Calculated properties

Calculations on a carbon-for-oxygen substitution (next to 1 Ta) in Ba4CaTa3O12 (barium calcium tantalum oxide) in Im-3m (8.33% C) with TM yield a density of states within about 0.4 eV of the Fermi level of 0.282 states/eV per atom.
Calculations on Pt2S3 in R-3m with MS-PBEl yield a density of states within about 0.4 eV of the Fermi level of 0.237 states/eV per atom.
With GGA-PBEsol, we obtain for the Y-Pt-Ga compound Y6Pt13Ga4 in Im-3m a density of states within about 0.4 eV of the Fermi level of 0.378 states/eV per atom.
With HSE, we obtain for Sc9SbGe6 in P1 (middle pair) (remark: doubtful: it includes the strain energy of another functional's geometry) an interaction energy of the pair (negative for attraction) of -0.801 eV.
With SevenNet-l3i5 (machine-learned potential), we obtain for the (1 0 1) surface plane of Nb3Si2 (niobium silicide) in P4/mbm (6.2 Å film) a surface energy of 2.6 J/m2.
Calculations on a neutral vacancy on the niobium sublattice (site 5 of 5) in Nb-Pd-In compound Nb12Pd3In in Pmmm (32-atom cell, from the pure elements) with r²SCAN yield a formation energy of 2.3 eV.
With HSE12, we obtain for a bismuth-for-selenium substitution in a sheet of Mo2SSeTe2 (1 in 6) (remark: doubtful) a computed widest gap near the Fermi level of 0.869 eV and a computed gap between filled and empty levels of 0.869 eV.
Calculations on a nanosheet of Pt5Se9Te in Cm (2 layers) with DFT-LDA (remark: doubtful) yield an electron affinity of 5.0 eV.
Calculations on Ti5Rh4Pt in P4/mmm with OFR2 (remark: doubtful: it includes the strain energy of another functional's geometry) yield a formation energy of -0.8 eV/atom.
With r²SCAN, we obtain for the (11-20) surface of NiCu2Al in R3m (3.9 Å film) a work function of 4.5 eV.
With HSEsol, we obtain for MnBaP2S8 in P-3 a hole mass (harmonic mean over directions) of 0.997 m_e and a largest spin moment on one atom of 3.535 μB.
With PBEsol0, we obtain for SnLaBiPbO6 in R3 a computed band gap of 3.4 eV.
With GGA-PBEsol, we obtain for the Gd-Ni-Al compound GdNiAl in P-62m a formation energy of -0.6 eV/atom.
Calculations on P substituting for Se (next to 3 Zr) in ZrPtSe2Te2 in P3m1 (1 in 8) with r²SCAN+rVV10 (remark: doubtful: it includes the strain energy of another functional's geometry) yield a substitution energy of 1.3 eV.
With HSE, we obtain for the (1 0 0) surface plane of Ca-Ag-In compound CaAg3In in I4mm (6.2 Å film) a density of states within about 0.2 eV of the Fermi level of 0.470 states/eV per atom.
Calculations on the (001) surface of ZrPtGa2 in Pnma (4.9 Å film) with HSE yield a work function of 4.4 eV.
Calculations on the (1 0 0) surface plane of Ru-Rh compound Ru4Rh5 in I4/mmm (8.0 Å film) with HSE yield a work function of 4.3 eV.
Calculations on CdI2-type palladium ditelluride with PBEsol+DMFT yield a largest lasting moment of a d shell in the paramagnet of 0.028 μB and a largest instantaneous moment of a d shell of 0.816 μB.
Calculations on a lithium-for-silver substitution in Sr-Au-Ag compound SrAu2Ag2 in I4/mmm (1 in 10) with r²SCAN yield a density of states within about 0.4 eV of the Fermi level of 0.323 states/eV per atom.
With HSEsol, we obtain for the (0 1 0) surface plane of Al2GaPSb2 in Cm (10.5 Å film) a computed band gap of 1.2 eV.
Calculations on Ni2SnO4 (nickel tin oxide) in Fd-3m with MACE-MPA-0 (machine-learned potential) yield a Poisson's ratio (Hill average) of 0.359, a longitudinal speed of sound in a polycrystal of 6.254 km/s, a transverse speed of sound in a polycrystal of 2.934 km/s and an elastic Debye temperature of 436.9 K.
With WC, we obtain for YSc2N3 in Cmcm (remark: doubtful: it includes the strain energy of another functional's geometry) a formation energy of -1.9 eV/atom.
With r²SCAN, we obtain for a neutral vacancy on the tungsten sublattice (site 1 of 2) in VW3Cr2B4 (vanadium tungsten chromium boride) in C2 (30-atom cell) a density of states within about 0.4 eV of the Fermi level of 0.424 states/eV per atom.
With HSE, we obtain for Ba2Ag4Sn3Ge (barium silver tin germanide) in P-4m2 a density of states within about 0.4 eV of the Fermi level of 0.413 states/eV per atom.
Calculations on a neutral Rb vacancy in Rb2GeAs2 in Ibam (30-atom cell) with HSE (remark: doubtful: the k-mesh, or the interpolation on it, may be too coarse) yield a computed widest gap near the Fermi level of 1.359 eV.
With r²SCAN+rVV10, we obtain for the (0 1 0) surface plane of SnPbSTe in Cm (10.7 Å film) a computed smallest direct gap of 0.711 eV.
With r²SCAN, we obtain for the (0 0 1) surface plane of Ni-Au-Sn compound NiAu2Sn4 in C2/m (5.8 Å film) a mean distance to the nearest neighbour of 2.611 Å, a distance between the film's outermost nuclei of 5.185 Å and a shortest distance between two atoms of 2.599 Å.
With HSE12s, we obtain for the (001) surface of In4Bi in C2/m (11.0 Å film) a computed band gap of 0.0 eV.
Calculations on a neutral N interstitial in cubic Hf3N4 in I-43d (28-atom cell) with GGA-PBEsol yield a computed widest gap near the Fermi level of 0.857 eV and a computed gap between filled and empty levels of 0.000 eV. When undoped Hf3N4 (I-43d) is measured, the band gap is 1.8 eV (at an unstated temperature, by x-ray absorption and emission).
Calculations on the (110) surface of Y3ScAl4 in P4/mmm (9.9 Å film) with r²SCAN+D3(BJ)-ATM yield a work function of 3.2 eV.
Calculations on the (1 1 0) surface plane of Hf-Zn-In compound Hf3Zn2In in P4/mmm (8.5 Å film) with GGA-PBEsol yield a work function of 4.0 eV.
With OFR2, we obtain for Cd substituting for Ir in Cr3Ir in Pm-3n (1 in 8) (remark: doubtful: it includes the strain energy of another functional's geometry) a substitution energy of 2.6 eV.